DFT results

At the r2SCAN+rVV10 level, SrZrN2 (space group No. 166) shows a computed min. direct gap of 1.08 eV.

At the r²SCAN level, Ti3FeCo2 (space group No. 164) shows a formation energy per atom of -0.4 eV/atom.

At the r²SCAN level, RbLi2SbS4 (space group No. 121) shows a magnetic moment of 0.0 μ_B/atom.

According to r2SCAN+rVV10, SrEuZr2O6 (space group No. 155) has a magnetic moment of 0.7 μ_B/atom.

According to r²SCAN, Sr3Mn2O8 (space group R-3m) has an E_FM − E_min (minimum over collinear and non-collinear orders) of 6 meV per magnetic atom.

At the r2SCAN+rVV10 level, Cu2MoSe4 (space group No. 112) shows a volume per atom of 24 A^3/atom.

According to DD-r2SCANH with spin-orbit coupling, Cs2ZrF6 (cesium hexafluorozirconate) (space group No. 186) has a smallest vertical gap relative to the band gap E_g, both from DD-r2SCANH of 0.00 eV.

At the r²SCAN level, RbZnP3O9 (space group R32) shows a formation energy per atom of -2.3 eV/atom.

At the r²SCAN level, CsCaYF6 (space group No. 216) shows a formation energy per atom of -4.0 eV/atom.

At the r²SCAN level, Ag2SrTa2O7 (space group C2/m) shows a volume per atom of 14 A^3/atom.

At the LAK level, KSrP (space group P63/mmc) shows a computed band gap of 1.5 eV.

According to r²SCAN, RhPdZn2 (space group No. 225) has a mass density of 10.43 g cm⁻³, a cohesive energy E_c of 3.68 eV/atom and an electronic density of states at the Fermi level N(E_F) of 0.24 per eV per atom.

According to r²SCAN, LuCoTe (space group No. 216) has a formation energy per atom of -0.7 eV/atom.

At the r2SCAN+rVV10 level, HgIBr (mercury(II) bromide iodide) (space group No. 19) shows a mass density of 6.25 g cm⁻³ and a cohesive energy E_c of 1.65 eV/atom.

According to r2SCAN+rVV10, CsHg2AuI6 (space group No. 1) has a mass density of 6.14 g cm⁻³, an E_compound − E_competing phases of 30 meV per atom and a cohesive energy E_c of 2.04 eV/atom.

According to HSE, K5AuO2I2 (space group No. 55) has a computed band gap of 3.3 eV.

At the GGA-PBE level, Er2Ir5B4 (space group No. 69) shows a compression modulus of 221 GPa.

Experimentally, PdF2 (P42/mnm) has a volume of 13.64 Å³/atom (diffraction). According to HSE, PdF2 (palladium(II) fluoride) (space group No. 205) has a volume per atom of 13 A^3/atom.

According to HSE, alpha-lithium metaborate has a Heyd–Scuseria–Ernzerhof (HSE06) bulk modulus B of 61 GPa, a shear modulus (HSE06) of 31 GPa and a HSE06 Young's modulus of 80 GPa.

At the r²SCAN level, Sm2Y2BiSb (space group No. 107) shows a mass density of 7.46 g cm⁻³, an E_compound − E_competing phases of 23 meV per atom and an electronic density of states at the Fermi level N(E_F) of 0.85 per eV per atom.

According to r²SCAN, Rb3AuH5 (space group I4/mcm) has a formation energy per atom of -0.2 eV/atom.

According to r²SCAN, CdFe3S4 (space group No. 215) has a computed band gap of 0.5 eV.

According to r²SCAN, Os7Si (space group No. 187) (remark: the magnetic order is undecided) has a magnetic moment of 0.1 μ_B/atom.

Experiment gives KCuGaF6 (P21/c) a volume of 13.52 Å³/atom (diffraction). According to HSE06+D3, KCuGaF6 (space group No. 113) has a volume per atom of 14 A^3/atom.